compound & symmetry & case & experiment & functional & V/N [Å³ per atom] \\
\hline
4H-Ag & P63/mmc & +1.2% uniaxial strain along [11-20] & unstrained Ag (P63/mmc): volume = 18.04 Å³/atom (diffraction) & EAM (force field) & 17.2 \\
MgRb2SiS4 & I-42m & - & - & HSE06 & 25.9 \\